{"formula": "orthorhombic ordered Hf0.5Zr0.5CoZn", "sg": "Amm2, #38", "xc": "GGA-PBEsol", "formation energy [eV/atom]": -0.40}
{"formula": "triclinic C20H17ClN2O4", "sg": "P1, #1", "case": "under 3 GPa", "xc": "rVV10", "lattice constant a [Å]": 5.121, "lattice constant b [Å]": 8.830, "lattice constant c [Å]": 9.023, "density [g/cm³]": 1.709, "mean distance to the nearest neighbour [Å]": 1.169, "shortest distance from O to its first shell of neighbours [Å]": 1.466, "measured": "C20H17ClN2O4 (P1): a = 5.711, b = 9.011, c = 9.451 Å (single crystal, 296 K, single-crystal X-ray diffraction, on the paper's own axes)"}
{"formula": "In6AlGaAs8", "sg": "Amm2", "case": "on the lattice of In6AlGaSb8", "xc": "B1WC", "calculated band gap [eV]": 0.37}
{"formula": "Fe7InCN", "sg": "P42/mmc", "xc": "HISS", "remark": "doubtful: it includes the strain energy of another functional's geometry", "energy relative to the F-43m order [meV/atom]": -27.33}
{"formula": "monoclinic C6H6BrN", "sg": "P21/m, #11", "case": "under 1.5 GPa", "xc": "PET-OMAD-S+D3(BJ) (machine-learned potential)", "lowest optical phonon at the zone centre (negative if imaginary) [cm⁻¹]": 18.59}
{"formula": "orthorhombic LiPtLa2Mg4", "sg": "Amm2, #38", "xc": "r²SCAN", "volume [Å³/atom]": 24.6}
{"formula": "tetragonal Ga2PtFe", "sg": "P4/mmm, #123", "xc": "v2-sregTM", "magnetic moment [μB/atom]": 0.44}
{"formula": "Hf2NiSi2", "sg": "C2/m", "case": "-1.2% biaxial strain in the (001) plane", "xc": "r²SCAN", "longest distance from Ni to its first shell of neighbours [Å]": 2.407, "strain normal to the (001) plane [%]": 1.020}
{"formula": "PbCd2SSe2", "sg": "P3m1", "case": "on the lattice of PbGe2SSe2", "xc": "GGA-PBEsol", "remark": "doubtful: the gap is so narrow that the bands may be crossed or inverted", "calculated band gap [eV]": 0.06}
{"formula": "CaPt3Si2", "sg": "P6/mmm", "xc": "r²SCAN", "density of states within about 0.2 eV of the Fermi level [states/eV per atom]": 0.468, "shear modulus (Hill average) [GPa]": 58.56, "Young's modulus (Hill average) [GPa]": 157.0, "elastic constant C12 [GPa]": 113.5, "elastic constant C13 [GPa]": 133.9, "elastic constant C44 [GPa]": 62.77}
{"formula": "orthorhombic HfGeO4", "sg": "Cmmm, #65", "case": "under biaxial strain of -2.4% in the (100) plane", "xc": "MACE-MPA-0 (machine-learned potential)", "energy relative to the unstrained cell [meV/atom]": 19.80, "mean in-plane stress, positive in tension [GPa]": -12.37}
{"formula": "orthorhombic B4PBiSb2", "sg": "Pmm2, #25", "xc": "TM", "remark": "doubtful: it includes the strain energy of another functional's geometry", "formation energy [eV/atom]": 0.41}